1. Lu3BiS6 (space group P21/m): hybrid DFT (HSE06) calculated band gap 2.3 eV
2. tetragonal SnGe4Si (space group P4_2/n): hybrid DFT (HSE06) calculated band gap 0.6 eV
3. MgZn2As2 (space group P-3m1): hybrid DFT (HSE06) calculated band gap 0.7 eV
4. orthorhombic CaTe2O7 (space group P2_12_12_1): DFT (r2SCAN) calculated band gap 2.5 eV
5. CsMg2RhSb3O11(OH) (space group P-1): hybrid DFT (HSE06) calculated band gap 3.0 eV
6. orthorhombic Y2BiO2 (space group Amm2): DFT (r2SCAN) calculated band gap 0.0 eV [observed: Y2BiO2 (I4/mmm): band gap 0 eV (a metal, no gap)]
7. YSnI5 (space group C2/m): hybrid DFT (HSE06) calculated band gap 3.3 eV
8. trechmannite (AgAsS2): hybrid DFT (HSE06) calculated band gap 2.3 eV [observed: AgAsS2 (C2/c): band gap 1.95 eV (powder, diffuse reflectance absorption edge)]